DFT results

Formula & Space group & Case & Functional & Remark & Result & observed \\
\hline
SrCaCl2Br2 & P-1 & - & RS-DDH & - & calculated band gap 7.57 eV & - \\
CaY2Al9 & R-3m & - & r2SCAN & - & energy of formation -0.37 eV per atom & - \\
monoclinic PbSrC4N4S4 & C2, monoclinic & using the BaPbC4N4S4 cell parameters & DD-r²SCANH & - & calculated smallest direct gap 5.163 eV & - \\
orthorhombic Al3RhRu2 & Cmmm, orthorhombic & - & optB88-vdW & - & energy of formation -0.78 eV per atom & - \\
orthorhombic Ru2Ir & Immm, orthorhombic & - & MACE-MPA-0 (machine-learned potential) & - & energy of formation 0.02 eV per atom & - \\
tetragonal Mo2Nb & P4/nmm, tetragonal & - & HSE06 & - & calculated band gap 0.00 eV & - \\
monoclinic Ge2BiSbTe5 & Cm, monoclinic & - & MACE-MPA-0 (machine-learned potential) & without LO-TO splitting & top optical phonon 157 cm⁻¹ & - \\
tetragonal Bi2Pd4Zr3As2 & I-42m, tetragonal & - & PBEsol & - & shear modulus (Hill average) 36.91 GPa; Young's modulus (Hill average) 99.62 GPa; elastic constant C11 147.7 GPa; elastic constant C12 88.23 GPa; elastic constant C13 93.66 GPa; elastic constant C33 145.5 GPa & - \\
orthorhombic TiZrV2N4 & Cmmm, orthorhombic & - & r²SCAN-L & not the ground state; doubtful & density of states within about 0.2 eV of the Fermi level 0.712 states/eV per atom & - \\
tetragonal AlGa2BP4 & I-42m, tetragonal & - & PET-OMAD-S (machine-learned potential) & - & energy of formation -0.37 eV per atom & - \\
orthorhombic CuAg7 & Fmmm, orthorhombic & - & PBEsol & without LO-TO splitting & top optical phonon 188 cm⁻¹ & - \\
spinel In2CdO4 & - & - & vdW-DF-cx & - & calculated band gap 0.87 eV & - \\
Ba2SrNa & F-43m & - & LAK & - & energy of formation 0.08 eV per atom & - \\
KCaBr3 & Cmcm & -1.5% biaxial strain in the (001) plane & HSE06 & - & longest distance from Ca to its first shell of neighbours 2.907 Å; strain normal to the (001) plane 0.927 % & - \\
monoclinic GeSn2Se6 & C2/m, monoclinic & - & optB88-vdW & doubtful: the gap is so narrow that the bands may be inverted & hole mass (harmonic mean over directions) 0.420 m_e & - \\
tetragonal MgLi2H4 & I4/mmm, tetragonal & - & LDA & - & calculated smallest direct gap 3.846 eV & - \\
In2GaSe3 & C2/m & - & vdW-DF2 & - & energy of formation -0.51 eV per atom & - \\
ZrReSe3Te & P3m1 & at 4 GPa & rVV10 & without LO-TO splitting & top optical phonon 269 cm⁻¹ & - \\
tetragonal BiEr2N2 & I4/mmm, tetragonal & - & PBEsol & - & energy of formation -0.88 eV per atom & - \\
tetragonal EuC2 & I4/mmm, tetragonal & - & PET-OMat-S (machine-learned potential) & without LO-TO splitting & top optical phonon 1749 cm⁻¹ & EuC2 (C2/c): highest zone-centre phonon 1837 cm⁻¹ (powder, Raman) \\
tetragonal AlGa2InSb4 & I-4, tetragonal & uniaxial strain ∥ [110]: +2% & HSE06 & - & calculated band gap 0.85 eV & - \\
monoclinic Cd2Si2BiAs3 & C2, monoclinic & - & PBEsol & without LO-TO splitting & top optical phonon 362 cm⁻¹ & - \\
orthorhombic AlZnTa2 & Amm2, orthorhombic & - & PBEsol & - & volume 16.0 Å³ per atom & - \\
tetragonal Ga4InP3As2 & I-4m2, tetragonal & - & GFN1-xTB (tight binding) & - & lowest optical phonon at the zone centre (negative if imaginary) 33.11 cm⁻¹ & - \\
monoclinic Si2GeSn & Cm, monoclinic & - & PBEsol & - & volume 24.8 Å³ per atom & - \\
Mg4Se3Te & Cm & +0.5% uniaxial strain along [010] & PET-OMAD-S (machine-learned potential) & - & volume 27.8 Å³ per atom & - \\
Cd2Hg2SSe2Te & Amm2 & - & Stillinger-Weber (force field) & - & shear modulus (Hill average) 23.20 GPa; Young's modulus (Hill average) 60.57 GPa; Poisson's ratio (Hill average) 0.305; longitudinal speed of sound in a polycrystal 3.469 km/s; transverse speed of sound in a polycrystal 1.837 km/s; elastic Debye temperature 200.2 K & - \\
tetragonal Sn3HfO8 & P-4m2, tetragonal & uniaxial strain ∥ [001]: -1.5% & r2SCAN & - & volume 13.7 Å³ per atom & - \\
tetragonal Al2Ni3Si & P4/mmm, tetragonal & - & HSE12 & - & volume 11.4 Å³ per atom & - \\
triclinic AlPS2Te2 & P1, triclinic & - & r2SCAN & doubtful & hole mass (harmonic mean over directions) 0.849 m_e & - \\
cubic Mg4SSe3 & Pm-3m, cubic & uniaxial strain ∥ [001]: -1% & PBEsol & - & static permittivity 19.1 & - \\
RbAlSi & P63/mmc & on the lattice of KAlSi & PBEsol & - & calculated smallest direct gap 0.499 eV & - \\